Calculated properties

AgTiSnS4 (Imma), +1% uniaxial strain along [001] / DFT (PBEsol) / average volume per atom 20.7 Å3/atom
BaYSe₂H (P4/mmm), with the lattice vectors of BaYSe₂F / r2SCAN meta-GGA / c33 82.58 GPa / c44 18.77 GPa / Voigt-Reuss-Hill Poisson ratio ν_VRH 0.240 / polycrystalline longitudinal elastic wave velocity vl 4.273 km s⁻¹ / aggregate shear-wave velocity VS 2.501 km s⁻¹ / elastic Debye temperature θD 274.6 K
InAlS₃ (R3c) / MACE-MPA-0 (machine-learned potential) / lowest ω_opt(Γ) (< 0 if imaginary) 79.68 cm^-1
GaAsAl₄N₂P₄ (Cm) / DFT (PBEsol) / aggregate shear-wave velocity VS 3.656 km s⁻¹ / elastic Debye temperature θD 470.7 K
Cd₂Pb₄I₁₁Br (Pm) / rVV10 / bulk modulus B0 18 GPa
XeC₂O₄F₂ (C2/m), (100) in-plane biaxial strain of -4.5% / HSE12 / electron band mass 2.43 m_0
ScCu₃P₂ (P-3m1) / r2SCAN meta-GGA / density of states N(E) averaged over approximately EF ± 0.2 eV 0.081 states/eV per atom / arithmetic mean of the Voigt and Reuss shear moduli 34.15 GPa / modulus of elasticity (Hill average) 93.95 GPa / c11 240.7 GPa / c12 117.6 GPa / c13 80.13 GPa
VTi₂Si₃C₆ (P3m1), under 2 GPa / r2SCAN meta-GGA / density of states N(E) averaged over approximately EF ± 0.4 eV 0.273 states/eV per atom
LiNbRhAl (F-43m) / r2SCAN meta-GGA (remark: doubtful: the gap is so narrow that the bands may be inverted) / electron band mass 0.24 m_0
ordered In₀.₄Al₀.₆N (C2/m), biaxially strained by +2% in the (001) plane, cell otherwise fixed / HSE06 hybrid DFT / calculated band gap 3.03 eV
NiRe2O8 (P-3), spins parallel / r2SCAN+rVV10 / net spin moment 0.18 μ_B/atom
Cs₂Rb₂KCuAs₂ (R-3m) / MACE-MPA-0 (machine-learned potential) / arithmetic mean of the Voigt and Reuss shear moduli 4.99 GPa / modulus of elasticity (Hill average) 13.32 GPa / c11 25.79 GPa / c12 10.91 GPa / c13 2.49 GPa / c33 37.15 GPa
ordered W₂.₅Mo₀.₅Ni (P-4m2) / r2SCAN meta-GGA / unit-cell edge length a 4.895 angstrom / c lattice constant 4.856 angstrom / density ρ 16.16 g/cm³ / average nearest-neighbour interatomic distance 2.509 angstrom
InGa4N5 (Cm), at 3 GPa / r2SCAN meta-GGA / unit-cell edge length a 10.74 angstrom / b-axis lattice constant 3.229 angstrom / c lattice constant 7.944 angstrom / density ρ 6.419 g/cm³ / average nearest-neighbour interatomic distance 1.956 angstrom / shortest Ga–neighbor distance in the first coordination shell 1.921 angstrom
Au₂Ag₆Bi (Immm), +2.25% shear, axes [100] and [001] / HSE06 hybrid DFT / E_strained − E_unstrained 1.190 meV per atom / shear stress 0.872 GPa
Ca₂LaYAl₄Si₄ (C2/m) / r2SCAN meta-GGA / average volume per atom 22.0 Å3/atom
Co₂AuCuN (P4/mmm) / r2SCAN meta-GGA (remark: not the ground state) / average volume per atom 11.6 Å3/atom
Ca₂CuGe₂ (C2/m) / r2SCAN meta-GGA / unit-cell edge length a 10.57 angstrom / b-axis lattice constant 4.352 angstrom / c lattice constant 10.55 angstrom / density ρ 4.514 g/cm³ / average nearest-neighbour interatomic distance 2.733 angstrom / angle between the a and c axes of the conventional cell 118.8 deg
V₂PdCu (P4/mmm), +1.5% shear, axes [001] and [110] / SCAN / density of states N(E) averaged over approximately EF ± 0.2 eV 0.802 states/eV per atom / ⟨vF⟩ 3.401 10⁵ m/s / E_strained − E_unstrained 1.237 meV per atom / shear stress 1.927 GPa
C₆H₁₅N₃O₇ (P2₁), under 1 GPa / optB86b-vdW / calculated band gap 3.60 eV
Ti₄FeAu₃ (P4/mmm) / r2SCAN meta-GGA / unit-cell edge length a 2.909 angstrom / c lattice constant 14.90 angstrom / density ρ 11.04 g/cm³ / average nearest-neighbour interatomic distance 2.738 angstrom / shortest Fe–neighbor distance in the first coordination shell 2.540 angstrom / maximum first-shell Fe–neighbour separation r_max 2.540 angstrom
Mn₃In₂Si (Cmmm) / DFT (PBEsol) / lowest ω_opt(Γ) (< 0 if imaginary) 80.19 cm^-1
Sb2RuTiO6 (C2/m) / DFT (PBEsol) / ΔEf -1.43 eV per atom
V₂TaC₂ (C2/c), with the lattice vectors of Zr₂TaC₂ / WC / net spin moment 0.16 μ_B/atom
Cs₂TlAlCl₆ (Fm-3m), (111) in-plane biaxial strain of +1.5% / HSE06 hybrid DFT / unit-cell edge length a 10.89 angstrom / density ρ 3.650 g/cm³ / average nearest-neighbour interatomic distance 2.701 angstrom / shortest Cl–neighbor distance in the first coordination shell 2.339 angstrom / maximum first-shell Cl–neighbour separation r_max 2.339 angstrom / strain component in the direction normal to (111) -1.707 %
Sc₂Ti₂ReAl₃ (I-4m2) / PBEsol+DMFT / maximum PM-phase persistent d-shell moment 0.115 μB / highest instantaneous on-site magnetic moment of the d electrons 1.639 μB / m*/m_band 1.135
Ba₂C₂I (C2/c) / SG4 (remark: doubtful: it includes the strain energy of another functional's geometry) / ΔEf -0.57 eV per atom
Cd4Sb2S (I4/mmm) / HSE06 hybrid DFT / average volume per atom 27.9 Å3/atom
pyrochlore indium germanate, (111) in-plane biaxial strain of -0.75% / PET-OMAD-S (machine-learned potential) / average volume per atom 10.5 Å3/atom; vs measured: unstrained In2Ge2O7 (C2/m): volume = 12.54 Å³/atom (diffraction)
MnFePtNi₅ (Amm2), with the lattice vectors of MnFeCoNi₅ / HSE06 hybrid DFT / net spin moment 1.44 μ_B/atom
copper aluminum diselenide (Cm), with the lattice vectors of CuAlS₂ / DFT (PBEsol) / density of states N(E) averaged over approximately EF ± 0.2 eV 0.086 states/eV per atom
Ni₈Si (I4/mmm) / r2SCAN meta-GGA / average volume per atom 10.5 Å3/atom